Relaxed structures from a DFT study of Li on Ge's site in GeSe2 (I-42d)

They can include metastable forms and reference structures, such as a clean host or a free molecule. Learned potentials proposed many of the starting structures, and made any amorphous part.

A periodic cell (Ge15LiSe32, charge -2, net moment 1 μB), relaxed in DD-RSH-CAM:
48
Lattice="-11.5864 0 0 0 -11.5864 0 -5.7932 -5.7932 9.6418" pbc="T T T"
Ge -5.792 -11.588 0.016
Ge -5.813 -5.807 0
Ge -0.021 -5.803 0.004
Se -7.223 -7.267 1.207
Se -1.396 -7.294 1.198
Se -4.399 -4.356 1.21
Se -10.233 -4.306 1.186
Se -7.226 -1.462 1.212
Se -1.238 -1.11 1.238
Se -10.415 -10.505 1.286
Se -4.382 -10.149 1.261
Ge -11.557 -8.825 2.349
Ge -11.663 -2.762 2.32
Ge -5.812 -8.709 2.449
Ge -5.807 -2.89 2.429
Se -10.081 -13.07 3.546
Se -10.15 -7.332 3.534
Se -13.044 -4.258 3.532
Se -4.355 -13.072 3.636
Se -13.113 -10.098 3.601
Se -7.27 -10.118 3.65
Se -4.397 -7.267 3.661
Se -7.216 -4.322 3.657
Ge -14.461 -8.65 4.846
Ge -8.717 -8.671 4.831
Ge -8.763 -2.942 4.809
Ge -2.902 -2.925 4.823
Se -12.95 -7.153 5.821
Se -10.237 -4.452 5.815
Se -13.055 -13.059 6.031
Se -7.346 -13.026 5.976
Se -4.302 -10.161 6.005
Se -10.156 -10.123 6.036
Se -7.353 -7.215 6.064
Se -4.242 -4.388 6.073
Ge -14.491 -11.61 7.219
Ge -8.729 -11.583 7.218
Ge -14.394 -5.911 7.239
Ge -8.763 -5.66 7.236
Se -12.988 -15.973 8.42
Se -7.486 -15.804 8.378
Se -15.958 -13.019 8.423
Se -7.253 -10.178 8.418
Se -15.673 -7.337 8.396
Se -10.145 -7.187 8.443
Se -10.13 -13.016 8.466
Se -13.069 -10.183 8.452
Li -5.792 -5.774 9.026

A periodic cell (Ge15LiSe32, charge -3), relaxed in DD-RSH-CAM:
48
Lattice="-11.5864 0 0 0 -11.5864 0 -5.7932 -5.7932 9.6418" pbc="T T T"
Li -11.571 -11.579 0.013
Ge -11.593 -5.806 0.015
Se -10.05 -9.98 1.13
Se -1.551 -1.558 1.121
Se -4.389 -10.161 1.244
Se -7.218 -7.276 1.169
Se -4.373 -4.326 1.171
Se -7.199 -1.449 1.204
Se -1.368 -7.224 1.282
Se -10.244 -4.361 1.262
Ge -11.784 -2.856 2.331
Ge -11.413 -8.71 2.358
Ge -5.809 -8.703 2.427
Ge -5.785 -2.89 2.416
Se -10.174 -13.066 3.463
Se -12.993 -10.102 3.511
Se -4.33 -7.28 3.585
Se -7.254 -4.308 3.586
Se -4.366 -13.115 3.705
Se -7.238 -10.071 3.704
Se -12.997 -4.352 3.741
Se -10.178 -7.219 3.757
Ge -8.778 -2.879 4.731
Ge -14.403 -8.701 4.75
Ge -8.678 -8.61 4.889
Ge -14.502 -2.981 4.89
Se -7.329 -13.021 5.923
Se -4.274 -10.142 5.938
Se -13.024 -7.197 5.889
Se -10.143 -4.377 5.896
Se -13.085 -13.042 6.045
Se -10.098 -10.129 6.051
Se -7.278 -7.217 6.148
Se -4.302 -4.384 6.158
Ge -14.503 -11.574 7.22
Ge -8.688 -11.609 7.22
Ge -14.501 -5.965 7.304
Ge -8.641 -5.598 7.292
Se -13.003 -16.008 8.366
Se -15.934 -13.007 8.419
Se -7.231 -10.19 8.404
Se -10.134 -7.145 8.363
Se -7.328 -15.828 8.48
Se -10.106 -13.027 8.477
Se -13.059 -10.163 8.459
Se -15.78 -7.326 8.525
Ge -11.589 -11.593 9.634
Ge -11.578 -5.795 9.613

A periodic cell (Ge15LiSe32, charge -2, net moment 1 μB), relaxed in DD-RSH-CAM:
48
Lattice="-11.5864 0 0 0 -11.5864 0 -5.7932 -5.7932 9.6418" pbc="T T T"
Ge -11.573 -5.75 0.003
Ge -5.821 -5.795 0.021
Ge -5.828 -0.018 0.003
Se -1.548 -1.412 1.069
Se -9.974 -9.974 1.159
Se -7.241 -7.292 1.172
Se -1.336 -7.212 1.236
Se -4.403 -4.351 1.239
Se -10.228 -4.264 1.225
Se -7.242 -1.473 1.219
Se -4.41 -10.185 1.253
Ge -11.39 -8.692 2.332
Ge -11.726 -2.745 2.305
Ge -5.811 -8.7 2.429
Ge -5.817 -2.888 2.446
Se -10.143 -13.024 3.541
Se -12.971 -10.081 3.471
Se -4.325 -7.272 3.569
Se -13.02 -4.261 3.615
Se -7.267 -4.32 3.634
Se -4.387 -13.078 3.685
Se -7.209 -10.082 3.726
Se -10.147 -7.208 3.727
Ge -14.372 -8.677 4.717
Ge -8.784 -2.909 4.788
Ge -8.683 -8.63 4.862
Ge -14.502 -2.928 4.862
Se -12.973 -7.126 5.782
Se -4.228 -10.138 5.901
Se -13.058 -13.046 6.038
Se -10.09 -10.152 6.028
Se -10.166 -4.376 5.998
Se -7.333 -13.148 6.088
Se -7.279 -7.233 6.135
Se -4.276 -4.386 6.102
Ge -14.465 -11.554 7.203
Ge -14.452 -5.96 7.234
Ge -8.689 -11.597 7.252
Ge -8.712 -5.74 7.294
Se -13.006 -16.015 8.368
Se -15.916 -12.958 8.416
Se -7.228 -10.151 8.398
Se -15.702 -7.408 8.4
Se -10.169 -7.223 8.441
Se -10.13 -12.999 8.489
Se -13.042 -10.144 8.46
Se -7.388 -16.095 8.717
Li -17.064 -5.812 9.567

A periodic cell (Ge15LiSe32, charge +1, net moment 2 μB), relaxed in DD-RSH-CAM:
48
Lattice="-11.5864 0 0 0 -11.5864 0 -5.7932 -5.7932 9.6418" pbc="T T T"
Se -7.243 -7.182 0.99
Se -4.342 -4.36 0.985
Se -4.441 -10.131 1.129
Se -1.397 -7.286 1.148
Se -7.173 -1.45 1.094
Se -10.216 -4.34 1.193
Se -9.898 -9.683 1.396
Li -10.626 -12.046 1.518
Se -1.508 -1.698 1.469
Ge -5.883 -8.626 2.239
Ge -5.709 -2.92 2.226
Ge -11.534 -8.487 2.572
Ge -11.729 -3.209 2.598
Se -4.013 -13.175 3.298
Se -7.584 -9.949 3.315
Se -4.455 -7.263 3.533
Se -7.138 -4.302 3.5
Se -13.027 -10.004 3.629
Se -10.289 -13.286 3.781
Se -12.986 -4.652 3.946
Se -10.364 -7.004 3.982
Ge -3.048 -8.703 4.774
Ge -8.817 -8.547 4.832
Ge -14.439 -3.028 4.819
Ge -8.501 -2.89 4.807
Se -7.126 -12.906 5.874
Se -4.445 -10.227 5.889
Se -13.101 -13.045 5.955
Se -10.113 -10.158 5.956
Se -7.147 -7.389 5.986
Se -4.5 -4.22 5.984
Se -13.41 -7.302 6.242
Se -9.752 -4.307 6.237
Ge -14.557 -11.603 7.125
Ge -8.626 -11.562 7.131
Ge -8.377 -5.881 7.309
Ge -14.795 -5.707 7.277
Se -10.1 -13.016 8.272
Se -13.076 -10.155 8.271
Se -13.172 -15.963 8.389
Se -15.956 -13.017 8.384
Se -7.225 -10.148 8.392
Se -10.033 -7.18 8.415
Se -6.591 -16.518 8.623
Se -16.609 -6.688 8.576
Ge -11.581 -11.574 9.426
Ge -11.601 -5.769 9.489
Ge -5.804 -11.596 9.595

A periodic cell (Ge15LiSe32, charge -2, net moment 1 μB), relaxed in HSE06:
48
Lattice="-11.5864 0 0 0 -11.5864 0 -5.7932 -5.7932 9.6418" pbc="T T T"
Ge -5.781 -5.804 0.002
Ge -5.789 -0.017 0.001
Li -11.595 -11.592 0.636
Se -4.353 -10.178 1.232
Se -10.027 -9.88 1.236
Se -7.207 -7.282 1.17
Se -1.414 -7.209 1.217
Se -10.179 -4.375 1.212
Se -4.353 -4.342 1.19
Se -1.573 -1.714 1.247
Se -7.217 -1.467 1.212
Ge -5.769 -8.69 2.413
Ge -11.468 -8.61 2.397
Ge -11.721 -2.987 2.402
Ge -5.798 -2.927 2.419
Se -10.173 -13.151 3.559
Se -12.999 -10.04 3.573
Se -4.319 -7.256 3.606
Se -7.256 -4.353 3.605
Se -4.362 -13.122 3.661
Se -7.216 -10.07 3.653
Se -10.235 -7.157 3.818
Se -12.935 -4.452 3.834
Ge -14.456 -8.691 4.819
Ge -8.728 -8.649 4.817
Ge -14.444 -2.96 4.831
Ge -8.71 -2.913 4.811
Se -7.253 -13.059 5.997
Se -13.049 -13.016 5.996
Se -10.116 -10.196 5.964
Se -4.317 -10.14 6.003
Se -13.107 -7.253 6.105
Se -7.262 -7.337 6.084
Se -10.046 -4.361 6.107
Se -4.32 -4.301 6.08
Ge -14.493 -11.6 7.209
Ge -8.675 -11.605 7.189
Ge -14.609 -5.859 7.309
Ge -8.553 -5.761 7.303
Se -6.866 -16.205 8.373
Se -13.056 -16.017 8.434
Se -15.923 -13.021 8.425
Se -10.121 -13.012 8.432
Se -13.031 -10.188 8.431
Se -7.236 -10.18 8.384
Se -16.275 -7.008 8.395
Se -10.088 -7.186 8.452
Ge -5.793 -11.59 9.633

A periodic cell (Ge15LiSe32, charge -1), relaxed in DD-RSH-CAM:
48
Lattice="-11.5864 0 0 0 -11.5864 0 -5.7932 -5.7932 9.6418" pbc="T T T"
Ge -11.595 -5.783 0.023
Se -4.387 -10.114 1.135
Se -7.22 -7.226 1.131
Se -4.354 -4.33 1.112
Se -1.521 -1.855 1.135
Se -7.201 -1.438 1.128
Se -10.147 -4.393 1.228
Se -1.435 -7.162 1.277
Li -0.974 -11.121 1.446
Se -10.318 -10.059 1.442
Ge -5.773 -2.897 2.331
Ge -5.799 -8.649 2.353
Ge -11.647 -2.988 2.427
Ge -11.48 -8.47 2.523
Se -4.316 -13.065 3.524
Se -7.247 -10.06 3.542
Se -7.235 -4.32 3.522
Se -10.133 -13.131 3.594
Se -4.367 -7.23 3.58
Se -12.944 -9.885 3.812
Se -10.166 -7.073 3.891
Se -12.876 -4.412 3.895
Ge -14.438 -2.89 4.747
Ge -8.71 -8.674 4.793
Ge -8.626 -2.89 4.795
Ge -3.039 -8.654 4.907
Se -7.181 -13.044 5.989
Se -13.109 -12.947 5.965
Se -10.076 -10.198 5.972
Se -7.162 -7.421 6.03
Se -4.406 -4.156 5.954
Se -4.453 -10.139 6.067
Se -9.863 -4.323 6.218
Se -13.36 -7.221 6.288
Ge -14.551 -11.573 7.22
Ge -8.642 -11.63 7.18
Ge -8.416 -5.865 7.262
Ge -14.802 -5.657 7.315
Se -13.128 -15.94 8.428
Se -10.137 -13.027 8.375
Se -13.049 -10.166 8.394
Se -7.261 -10.193 8.417
Se -10.042 -7.162 8.429
Se -6.593 -16.448 8.509
Se -15.941 -13.013 8.465
Se -16.608 -6.618 8.594
Ge -11.599 -5.767 9.55
Ge -11.576 -11.584 9.574

A periodic cell (Ge15LiSe32, net moment 1 μB), relaxed in r2SCAN+rVV10:
48
Lattice="-11.5864 0 0 0 -11.5864 0 -5.7932 -5.7932 9.6418" pbc="T T T"
Ge -5.814 -11.564 0.022
Ge -11.631 -5.832 0.18
Ge -5.858 -5.836 0.177
Se -10.779 -10.755 1.099
Se -0.955 -0.768 1.09
Se -10.175 -4.235 1.183
Se -7.265 -1.469 1.161
Se -4.387 -10.169 1.299
Se -1.502 -7.314 1.343
Se -4.391 -4.372 1.332
Se -7.278 -7.317 1.378
Ge -11.51 -2.589 2.295
Ge -11.755 -8.972 2.461
Ge -5.812 -2.827 2.45
Ge -5.826 -8.782 2.56
Se -13.094 -3.994 3.334
Se -10.152 -7.547 3.472
Se -7.221 -4.318 3.64
Se -10.023 -12.935 3.667
Se -4.453 -12.883 3.652
Se -13.223 -10.27 3.767
Se -7.251 -10.269 3.751
Se -4.4 -7.336 3.773
Ge -2.922 -14.312 4.764
Ge -8.823 -3.015 4.785
Ge -8.716 -8.799 4.89
Ge -14.508 -8.73 5.01
Se -10.362 -4.55 5.676
Se -4.126 -4.465 5.816
Se -12.863 -7.287 5.912
Se -13.051 -13.05 6.131
Se -10.169 -10.241 6.123
Se -7.343 -7.256 6.062
Se -7.416 -13.34 6.301
Se -4.373 -10.166 6.253
Ge -8.854 -5.716 7.104
Ge -14.3 -5.904 7.167
Ge -8.785 -11.668 7.41
Ge -14.509 -11.647 7.371
Li -5.269 -16.139 8.152
Se -15.977 -6.981 8.226
Se -7.717 -15.628 8.287
Se -12.966 -15.922 8.388
Se -7.252 -10.235 8.515
Se -10.067 -7.174 8.524
Se -15.944 -13.078 8.643
Se -10.205 -13.093 8.642
Se -13.083 -10.21 8.591

A periodic cell (Ge15LiSe32, charge -2, net moment 1 μB), relaxed in r2SCAN+rVV10:
48
Lattice="-11.5864 0 0 0 -11.5864 0 -5.7932 -5.7932 9.6418" pbc="T T T"
Ge -5.791 -5.789 0.014
Ge -5.762 -0.003 0.001
Se -1.458 -1.312 1.13
Se -10.138 -10.287 1.19
Se -7.222 -7.26 1.206
Se -1.361 -7.271 1.214
Se -10.203 -4.297 1.2
Se -4.354 -4.338 1.225
Se -7.217 -1.449 1.206
Se -4.347 -10.148 1.254
Ge -11.436 -8.783 2.319
Ge -11.718 -2.776 2.29
Ge -5.787 -8.7 2.445
Ge -5.787 -2.874 2.439
Se -10.129 -13.011 3.477
Se -13.006 -10.131 3.522
Se -10.114 -7.26 3.603
Se -4.323 -7.257 3.619
Se -13.024 -4.299 3.587
Se -7.241 -4.312 3.628
Se -4.363 -13.052 3.693
Se -7.209 -10.122 3.697
Ge -14.38 -8.678 4.775
Ge -8.672 -8.648 4.85
Ge -14.479 -2.933 4.848
Ge -8.793 -2.89 4.758
Se -12.92 -7.163 5.829
Se -10.239 -4.405 5.833
Se -13.01 -13.056 6.033
Se -7.332 -13.029 5.968
Se -10.136 -10.111 6.042
Se -4.255 -10.147 5.958
Se -7.284 -7.187 6.079
Se -4.266 -4.388 6.101
Ge -14.453 -11.592 7.212
Ge -8.706 -11.574 7.234
Ge -14.41 -5.932 7.244
Ge -8.718 -5.622 7.221
Se -12.959 -15.976 8.388
Se -7.444 -15.795 8.429
Se -15.933 -13.02 8.4
Se -7.216 -10.144 8.403
Se -10.089 -7.192 8.427
Se -10.097 -13.023 8.499
Se -13.051 -10.148 8.468
Se -15.658 -7.358 8.452
Li -5.783 -5.801 9.241
Ge -17.369 -11.582 9.636
